Calculated properties

Within GGA-PBEsol, Ruddlesden–Popper La₂Li₂O₁₀Ti₃ (at a pressure of 8 GPa) is found to have a lattice constant a of 3.815 Å, a lattice constant c of 24.82 Å, a density of 5.472 g/cm³, a mean distance to the nearest neighbour of 1.949 Å, a shortest distance from La to its first shell of neighbours of 2.489 Å and a longest distance from La to its first shell of neighbours of 2.825 Å. When La2Li2O10Ti3 (I4/mmm) at ambient pressure is measured, a = 3.83, c = 26.56 Å (powder X-ray diffraction).
Within GGA-PBEsol, FeNiPt (space group P3m1) (biaxially strained by -0.8% in the (112̄0) plane) is found to have a volume of 12.5 Å³/atom.
BaCaTi2O6 (space group Pmm2) (+1.5% uniaxial strain along [010]) was studied in GGA-PBE, where its volume equals 12.9 Å³/atom.
CN₃Ti₄ (space group Pm3̄m) was studied in RPBE, where its bulk modulus equals 259 GPa.
15R-SZn (at a pressure of 6 GPa) was studied in r²SCAN, where its computed smallest direct gap equals 3.157 eV. As measured, SZn (zincblende, F-43m) at ambient pressure has a band gap of 3.7 eV (300 K).
GeSi₂ (space group Cm) (biaxially strained by +1.5% in the (001) plane) was studied in GGA-PBEsol, where its lattice constant a equals 20.31 Å, its lattice constant b equals 3.961 Å, its lattice constant c equals 6.711 Å, its density equals 3.334 g/cm³, its mean distance to the nearest neighbour equals 2.386 Å and its shortest distance from Ge to its first shell of neighbours equals 2.404 Å.
Al₅As₂P₃ (space group R3m) ([0001] axis strained uniaxially by -1%) was studied in GGA-PBE (remark: without LO-TO splitting), where its highest zone-center phonon equals 451 cm-1.
O₃Y₂ (space group P4̄2₁c) (biaxially strained by +1.6% in the (110) plane) was studied in r²SCAN, where its strain normal to the (110) plane equals -1.154 %.